First-principles data

Compound & Space group & Case & Theory & Result & measured \\
\hline
orthorhombic CaAl$_{3}$NO$_{2}$F$_{12}$ & Cmcm & - & HSE06 & calculated band gap E$_{g}$ 5.65 eV & - \\
ScNbN2 & P21/m & no spin & r2SCAN & theoretical density 6.30 g cm⁻³; E$_{coh}$ 6.75 eV/atom; total DOS at the Fermi energy 0.321 per eV per atom & - \\
tetragonal ZnNi$_{5}$Fe$_{4}$ & P4/m & - & phonons alone in PBEsol, with the spins held in order, at 300 K & phonon-limited electrical resistivity at 300 K 3.81 μΩ-cm; electronic mean free path ℓ (300 K, phonon scattering only) 41.4 nm & - \\
monoclinic InTlS$_{2}$ & C2/c & - & r²SCAN+rVV10 & volume 27.0 A^3/atom & InTlS2 (P63/mmc): volume 23.63 Å³/atom (diffraction) \\